Q: What does r2SCAN give for a 2D sheet of Ta$_2$PdS$_6$ (remark: doubtful)?
A: The DOS within ~0.4 eV of E$_F$ is 0.098 states/eV per atom.

Q: What does PBE give for the (11$\bar{2}$0) face of wurtzite gallium monophosphide (3.9 Å slab)?
A: The calculated electronic band gap is 1.99 eV.
Measurements on GaP (P63mc) find a band gap of 2.19 eV (nanostructure, film, 10 K, photoluminescence excitation).

Q: What does PBE+D3(BJ) give for monoclinic Ga$_3$InO$_6$ (Cm, monoclinic)?
A: The calculated maximum gap around the Fermi energy is 1.612 eV and the calculated energy gap between occupied and unoccupied states is 1.612 eV.
As measured, In0.5Ga1.5O3 (alloy, monoclinic beta-Ga2O3 type (dominant), C2/m) has a band gap of 4.55 eV (film).

Q: What does HSE06@PBE give for the (010) face of orthorhombic HfGeO$_4$ (hafnium germanate) (Cmmm, orthorhombic) (13.4 Å slab)?
A: The calculated electronic band gap is 3.03 eV.

Task: estimate the HSE06@PBE result for a 2D sheet of hexagonal InS (indium(II) sulfide) (P6$_3$/mmc, hexagonal) (2 layers thick).
Answer: calculated minimum direct energy gap 2.194 eV
Measurements on bulk InS (orthorhombic, Pnnm) find a smallest direct gap of 2.58 eV (single crystal, 10 K, optical absorption).

Task: estimate the MACE-MPA-0 (machine-learned potential) result for a neutral Sb vacancy (site 2 of 2) in Al2Ga2AsPSb2 (Pm) (32-atom cell, from the pure elements).
Answer: formation energy E$_f$ 1.82 eV

Task: estimate the PW91 result for a (001) thin film of GaAu (thickness ~13 Å, Sn replacing the outermost Ga atoms) (remark: doubtful).
Answer: electron work function 4.33 eV

Q: What does PBEsol give for a neutral Ta vacancy (site 2 of 2) in Ta4NbN5 (P-6m2) (40-atom cell, from the pure elements)?
A: The formation energy E$_f$ is 3.95 eV.

Task: estimate the PBE result for chlorine substituting for oxygen (site 2 of 4) in orthorhombic Ti$_2$ZrHfO$_8$ (Cmm2, orthorhombic) (1/16 substitution) (remark: doubtful: it includes the strain energy of another functional's geometry).
Answer: substitution energy E$_{sub}$ 3.41 eV

Q: What does r2SCAN give for monoclinic Pb$_2$SeTe (Cm, monoclinic)?
A: The formation energy is -0.59 eV per atom.

Q: What does PBE+D3(BJ) give for a 2D sheet of rhombohedral TiHf$_2$Se$_6$ (R$\bar{3}$, rhombohedral) (2 layers thick)?
A: The cleavage energy E$_{cl}$ is 0.48 J m⁻².

Task: estimate the rev-vdW-DF2 result for a neutral S vacancy in paraelectric SbSI (Pnma) (24-atom cell, from the pure elements).
Answer: formation energy E$_f$ 1.58 eV

Task: estimate the r2SCAN result for the (100) face of tetragonal CoThSi$_3$ (I4mm, tetragonal) (10.3 Å slab).
Answer: electron work function 4.00 eV

Task: estimate the PBEsol result for orthorhombic Cr$_3$WO$_8$ (Cmmm, orthorhombic).
Answer: lattice parameter a 6.332 Å, lattice parameter b 6.469 Å and lattice constant c 5.851 Å

Task: estimate the HSE06@PBE result for orthorhombic LiMgN (lithium magnesium nitride) (Pnma, orthorhombic).
Answer: calculated minimum direct energy gap 3.513 eV
When LiMgN (alloy, Fm-3m) is measured, the band gap is 3.3 eV.

Task: estimate the PBEsol result for the (0001) face of hexagonal AuMg$_3$ (P6$_3$/mmc, hexagonal) (4.2 Å slab).
Answer: DOS within ~0.2 eV of E$_F$ 0.415 states/eV per atom

Task: estimate the LAK result for trigonal Al$_3$In$_3$P$_3$SbAs$_2$ (P31m, trigonal) (remark: doubtful: it includes the strain energy of another functional's geometry).
Answer: energy relative to the composition-weighted average of InAlPAs and InAlPSb in their P3m1 forms 3.225 meV/atom

Q: What does r2SCAN give for monoclinic Al$_2$Ga$_4$PN$_5$ (C2, monoclinic)?
A: The static dielectric constant κ is 10.5.

Q: What does r2SCAN+D3(BJ) give for a 2D sheet of trigonal GaInSe$_2$ (P$\bar{3}$m1, trigonal) (3 layers thick) (remark: doubtful)?
A: The E$_{vac}$ − E$_{CBM}$ is 4.52 eV.

Task: estimate the HSE06@PBE result for the (010) surface of SnGeSiN4 (P21/m) (7.8 Å film).
Answer: calculated electronic band gap 1.26 eV

Task: estimate the PBEsol+D3(BJ) result for a 2D sheet of rhombohedral Sb$_2$Te$_3$ (diantimony tritelluride) (R$\bar{3}$m, rhombohedral) (layer count 1).
Answer: E$_{vac}$ − E$_{CBM}$ 4.02 eV

Q: What does PBEsol give for the (110) surface of TiPdSi (F-43m) (4.1 Å film)?
A: The E$_{vac}$ − E$_{CBM}$ is 4.12 eV.

Q: What does PET-OMAD-S (machine-learned potential) give for Mg4TeS3 (Pm-3m)?
A: The formation energy is -1.22 eV per atom.

Q: What does PBEsol give for the (100) face of alpha-magnesium dihydride (15.6 Å slab)?
A: The valence band maximum below the vacuum level is 6.00 eV.